Simulation summary

Experimentally, unstrained Ni2FeS4 (Fd-3m) has a volume of 15.14 Å³/atom (diffraction).
Task: estimate the DFT (PBEsol) result for thiospinel Ni2FeS4 (+0.75% biaxial strain in the (111) plane).
Answer: cell volume per atom 14.2 Å3/atom

Q: What does DFT-LDA give for MgZnSe2 in P3m1?
A: The cell volume per atom is 24.0 Å3/atom.

Task: estimate the PBE+D3(BJ) result for monoclinic NiPS3 in C2/m, No. 12 (+1% uniaxial strain along [100]) (remark: not the ground state).
Answer: cell volume per atom 17.8 Å3/atom

Q: What does PET-OMat-S+D3(BJ) (machine-learned potential) give for monoclinic TiZrHf2S8 in P2/m, No. 10 (+4.5% uniaxial strain along [010])?
A: The cell volume per atom is 21.3 Å3/atom.

Task: estimate the MACE-MPA-0 (machine-learned potential) result for tetragonal Ga2FeCr in P4/mmm, No. 123 (+0.8% uniaxial strain along [110]).
Answer: cell volume per atom 13.5 Å3/atom

Task: estimate the PET-OMat-S (machine-learned potential) result for tetragonal VLaBa2O6 in I4/m, No. 87.
Answer: cell volume per atom 15.6 Å3/atom

Q: What does CHGNet 0.3.0 (machine-learned potential) give for CoAuIn4 in R-3m (+2.4% biaxial strain in the (10-10) plane) (remark: doubtful: it relaxed to a cell whose proportions differ from the given one's by over 8%)?
A: The cell volume per atom is 22.2 Å3/atom.

Task: estimate the DFT-LDA result for tetragonal ordered Hf0.5Zr0.5O2 in I-4m2, No. 119.
Answer: cell volume per atom 13.7 Å3/atom

When unstrained SnAg3P7 (P21/m) is measured, the volume is 19.82 Å³/atom (diffraction).
Q: What does PET-MAD-S 1.6 (machine-learned potential) give for monoclinic SnAg3P7 in P2_1/m, No. 11 (+2% biaxial strain in the (001) plane)?
A: The cell volume per atom is 20.8 Å3/atom.

Q: What does MACE-MPA-0 (machine-learned potential) give for WMoO6 in P4mm (-1% biaxial strain in the (001) plane)?
A: The cell volume per atom is 14.4 Å3/atom.

Task: estimate the r2SCAN meta-GGA result for orthorhombic ordered Zr0.5Hf0.5Si in Pmmm, No. 47.
Answer: cell volume per atom 17.9 Å3/atom

Measurements on unstrained HfO2 (P21/c) find a volume of 11.53 Å³/atom (diffraction).
Q: What does SevenNet-l3i5 (machine-learned potential) give for monoclinic HfO2 in P2_1/c, No. 14 (+3% uniaxial strain along [100])?
A: The cell volume per atom is 11.8 Å3/atom.

Task: estimate the SevenNet-0 (machine-learned potential) result for orthorhombic SnCsClI2 in Pmmm, No. 47.
Answer: cell volume per atom 44.2 Å3/atom

Q: What does r2SCAN+D3(BJ) give for PbZrBr6 in P312?
A: The cell volume per atom is 35.1 Å3/atom.

Q: What does DFT (PBE) give for Rb2Ge2Cl3I3 in Pmmm?
A: The cell volume per atom is 36.2 Å3/atom.

In experiments on unstrained Al2O3 (C2/m), the volume is 9.37 Å³/atom (diffraction).
Q: What does PET-OMAD-S (machine-learned potential) give for theta-Al2O3 in C2/m, No. 12 (-2% uniaxial strain along [001])?
A: The cell volume per atom is 9.4 Å3/atom.

In experiments on FeSc3C4 (Immm), the volume is 11.16 Å³/atom (293 K, diffraction).
Task: estimate the DFT-LDA result for orthorhombic FeSc3C4 in Immm, No. 71.
Answer: cell volume per atom 10.5 Å3/atom

Q: What does PBE+D3(BJ) give for trigonal ordered WS0.75Se1.25 in P3m1, No. 156 (-3% biaxial strain in the (0001) plane)?
A: The cell volume per atom is 17.9 Å3/atom.

In experiments on unstrained C (P63/mmc), the volume is 8.82 Å³/atom (diffraction).
Q: What does r2SCAN+rVV10 give for 2H graphite (C) (+3% biaxial strain in the (0001) plane)?
A: The cell volume per atom is 9.3 Å3/atom.

Q: What does DFT (PBEsol) give for monoclinic In4SiO8 in C2/m, No. 12 (at 3 GPa)?
A: The cell volume per atom is 12.4 Å3/atom.

Q: What does DFT (PBE) give for gamma′-Fe4C?
A: The cell volume per atom is 10.7 Å3/atom.

Q: What does rev-vdW-DF2 give for CsLi2Cl3 in Cmcm?
A: The cell volume per atom is 26.4 Å3/atom.

Q: What does DFT (PBE) give for monoclinic Bi2InTlF8 in Cm, No. 8 (-0.5% uniaxial strain along [100])?
A: The cell volume per atom is 22.3 Å3/atom.

Task: estimate the DFT-LDA result for tetragonal CuNaBr2 in P4/mmm, No. 123.
Answer: cell volume per atom 20.3 Å3/atom